tetragonal WO$_3$ (tungstic oxide) (P4/nmm) / rev-vdW-DF2 / bulk modulus: 174 GPa [experiment: WO3 (P21/c): bulk modulus = 27 GPa]
WMoN2 (Cc), -3% biaxial strain in the (001) plane / DFT-r2SCAN / density of states within about 0.4 eV of the Fermi level: 0.376 states/eV per atom / mean in-plane stress, positive in tension: -17.73 GPa
PbSnP2 (R3m) / PBE+D3(BJ) / density: 5.279 g/cm³ / mean distance to the nearest neighbour: 2.561 Å / lattice constant a: 4.019 Å / lattice constant c: 26.16 Å / mean distance from the P site to its first shell of neighbours: 2.614 Å
monoclinic ordered W$_{0.5}$Mo$_{0.5}$O$_2$ (P2/c) / MACE-MPA-0 (machine-learned potential) (remark: doubtful: it relaxed to a cell whose proportions differ from the given one's by over 8%) / lowest optical phonon at the zone centre (negative if imaginary): 100.1 cm⁻¹
orthorhombic Ge$_2$N$_2$O (Cmc2$_1$) / PBE+D3 / hole mass (harmonic mean over directions): 1.598 m_e
orthorhombic ordered Ge$_{0.375}$Si$_{0.625}$ (Cmm2), pressure: 6 GPa / CHGNet 0.3.0 (machine-learned potential) / volume: 20.3 Å³ per atom
LiPdAl2 (Fm-3m) / WC / density of states within about 0.2 eV of the Fermi level: 0.223 states/eV per atom / mean Fermi velocity: 10.87 10⁵ m/s
ordered W0.5Mo0.5P1.5Sb0.5 (Cm), in the WMoP3As lattice / DFT-r2SCAN / density of states within about 0.2 eV of the Fermi level: 0.162 states/eV per atom
Ni (nickel) / SevenNet-0 (machine-learned potential) / longitudinal speed of sound in a polycrystal: 6.095 km/s / transverse speed of sound in a polycrystal: 3.034 km/s / elastic Debye temperature: 459.1 K [experiment: longitudinal speed of sound = 6040 m/s, or 6.04 km/s (298 K), transverse speed of sound = 3080 m/s, or 3.08 km/s (fcc), Debye temperature = 450 K (calorimetric, low-temperature limit)]
anti-CdI2-type ditantalum carbide, biaxially strained by -0.5% in the (0001) plane / DFT-PBEsol / energy relative to the unstrained cell: 1.319 meV/atom / mean in-plane stress, positive in tension: -2.934 GPa
orthorhombic Sc$_2$Ru$_2$GeSi (Pmn2$_1$) / LAK (remark: doubtful: it includes the strain energy of another functional's geometry) / formation energy: -0.82 eV per atom
monoclinic InGaAlP$_3$ (Cc) / DFT-PBE / mean electron effective mass: 0.12 electron masses
cubic NiSb (nickel monoantimonide) (Fm-3m) / DFT (LDA) / formation energy: -0.04 eV per atom [experiment: NiSb (P63/mmc): formation enthalpy = -0.3659 eV/atom (powder, 298 K, high-temperature direct synthesis calorimetry)]
monoclinic RuRhAl$_2$ (Pm) / DFT-PBE / volume: 13.5 Å³ per atom
monoclinic Li$_2$AgCl$_3$ (C2/m) / BLYP / formation energy: -1.63 eV per atom
hexagonal GeMoCS (P-6m2) / DFT-PBE / calculated band gap: 0.00 eV
CsCl-type SrCd / PBE+D3(BJ) / calculated band gap: 0.00 eV
orthorhombic PtPdSi$_2$ (Pmc2$_1$), biaxially strained by -3% in the (001) plane / RPBE (remark: doubtful: the k-mesh, or the interpolation on it, may be too coarse) / density of states within about 0.2 eV of the Fermi level: 0.260 states/eV per atom
Heusler Co$_2$MnGa (Fm-3m) / TPSS / net magnetic moment: 1.02 μB per atom [experiment: saturation moment per atom = 1.02 μB]
B12PbSn (P4/mmm), at 12 GPa / MACE-MPA-0 (machine-learned potential) / volume: 9.7 Å³ per atom
zinc-blende CdTe (F-43m), -0.5% uniaxial strain along [111] / WC / energy relative to the unstrained cell: 0.149 meV/atom / uniaxial stress, positive in tension: -0.244 GPa
hexagonal MgS$_2$ (P6$_3$/mmc) / PET-OMAD-S (machine-learned potential) / volume: 20.2 Å³ per atom
ZrCu2Au (Fm-3m) / DFT-PBE / density of states within about 0.2 eV of the Fermi level: 0.599 states/eV per atom / mean Fermi velocity: 4.537 10⁵ m/s / shear modulus (Hill average): 40.92 GPa / Young's modulus (Hill average): 112.0 GPa / elastic constant C11: 159.7 GPa / elastic constant C12: 132.4 GPa
tetragonal Ga$_2$AlPAs$_2$ (I-4m2) / PBE+D3(BJ) / calculated smallest direct gap: 1.330 eV